Calculated properties

At the DFT-HSE06 level, Au2MgGeS4 [Pmn2_1] shows a calculated smallest direct gap of 2.272 eV.

At the HSE06+D3 level, C14H12Br4 [P-1] (at 1 gigapascals) shows a calculated smallest direct gap of 3.578 eV and a hole mass (harmonic mean over directions) of 1.560 m_e.

At the DFT (LDA) level, ordered GaSe0.75S0.25 [P6_3mc] (+2.4% uniaxial deformation along [1-100], cell otherwise fixed) shows a calculated smallest direct gap of 0.661 eV.

According to evGW0@PBEsol, TiSn2O6 [P-31m] has a calculated smallest direct gap of 4.662 eV.

According to GLLB-SC, MgGaSiN3 [Cc] (+2% (001) biaxial strain) has a calculated smallest direct gap of 5.399 eV.

According to HSE06+D3, CH4N2Se [P-42_1m] has a calculated smallest direct gap of 4.709 eV and a hole mass (harmonic mean over directions) of 2.230 m_e.

At the GW (G0W0@r²SCAN) level, LaSO [Cmce] (applied [100]–[001] shear of +2.4%) shows a calculated smallest direct gap of 3.858 eV.

At the DFT-PBEsol level, MgSnS2 [P4/nmm] (at the lattice parameters of MgSnSe2) shows a calculated smallest direct gap of 0.822 eV.

At the DFT-HSE06 level, ordered Mg0.25Cd0.25Zn0.25Hg0.25Te [Pmm2] (uniaxial strain ε = -2% along [010]) shows a calculated smallest direct gap of 1.413 eV.

At the DFT-PBEsol level, Cd5Zn2Se2Te5 [R3m] shows a calculated smallest direct gap of 0.209 eV.

At the DFT (LDA) level, Lu3O4Br [P4/mmm] shows a calculated smallest direct gap of 1.232 eV.

At the DFT-HSE06 level, ordered SnSe0.5Te0.5 [Pmn2_1] shows a calculated smallest direct gap of 1.148 eV.

At the r²SCAN+rVV10 level, CSe2 [P4_2/mnm] shows a calculated smallest direct gap of 2.407 eV.

According to AM05, Ba2BiTaO6 [C2/m] has a calculated smallest direct gap of 2.454 eV. When Ba2BiTaO6 (R-3) is measured, the band gap is 3.2 eV (film, 40 nm, optical absorption).

According to rMGGAC, Al3BAs4 [R3m] has a calculated smallest direct gap of 1.174 eV.

At the DFT-HSE06 level, ordered Hf0.5Ti1.5SiC3 [P3m1] (+2.4% uniaxial deformation along [11-20], cell otherwise fixed) shows a calculated smallest direct gap of 1.495 eV.